DFT results

HSE12s gives rhombohedral NiCo$_3$Ge$_3$Si (R3) a volume of 11.5 Å³/atom.

r²SCAN predicts that Ta16Cu2Au2AlGa3 (I422) (at 1.5 GPa) has a volume of 16.9 Å³/atom.

SevenNet-0 (machine-learned potential) gives tetragonal SrAg$_2$S$_2$ (I4$_1$/amd) a bulk modulus of 36 GPa.

HSE predicts that TiRh (P4/mmm) (-1% biaxial strain in the (001) plane) has a density of states within about 0.2 eV of the Fermi level of 0.720 states/eV per atom and a mean Fermi velocity of 5.840 10⁵ m/s.

HSE predicts that monoclinic Mo$_5$Pt$_3$Ni$_2$ (Cm) (under 10 GPa pressure) has a volume of 13.8 Å³/atom.

GGA-PBEsol gives ZnSiPSb (Cc) (on the lattice of ZnSiPAs) a mean distance to the nearest neighbour of 2.280 Å and a mean distance from the Sb site to its 4 nearest neighbours of 2.497 Å.

vdW-DF3-opt1 predicts that trigonal Ga$_5$Al$_3$TeSe$_7$ (P3m1) ((0001) biaxial strain, ε = -2.25%) has a calculated band gap of 0.19 eV.

PBEsol+DMFT predicts that MgNiO2 (P4/mmm) has a largest lasting moment of a d shell in the paramagnet of 1.879 μB and a largest instantaneous moment of a d shell of 1.909 μB.

r²SCAN-L predicts that rhombohedral CaAl$_2$As$_2$ (R$\bar{3}$m) has a volume of 23.1 Å³/atom.

r²SCAN+D3(BJ) predicts that tetragonal NbSiSe (P4/nmm) ((001) biaxial strain, ε = +0.8%) has a strain normal to the (001) plane of -0.826 %.

GGA-PBEsol gives hexagonal MoWN$_4$ (P$\bar{6}$m2) ((11$\bar{2}$0) biaxial strain, ε = +2%) (remark: doubtful) an electron effective mass of 0.80 m_e.

rVV10 predicts that tetragonal LaRhAuGa$_2$ (P4/nmm) has a volume of 20.8 Å³/atom.

GGA-PBEsol gives tetragonal MgMoO$_4$ (I4$_1$/a) a volume of 10.8 Å³/atom. Measurements on MgMoO4 (C2/m) find a volume of 13.23 Å³/atom (293 K, diffraction).

GGA-PBEsol predicts that Rb2SiF6 (Fm-3m) (on the lattice of Cs2SiF6) has a mean distance to the nearest neighbour of 2.036 Å and a mean distance from the Rb site to its 12 nearest neighbours of 3.159 Å.

HSE06+D3 gives monoclinic In$_3$GaTeSe$_2$S (P2/m) a shortest distance from S to its first shell of neighbours of 2.430 Å and a longest distance from S to its first shell of neighbours of 2.578 Å.

DFT-LDA predicts that orthorhombic CSe$_2$ (Pnma) (remark: doubtful: it includes the strain energy of another functional's geometry) has a formation energy of 0.92 eV/atom.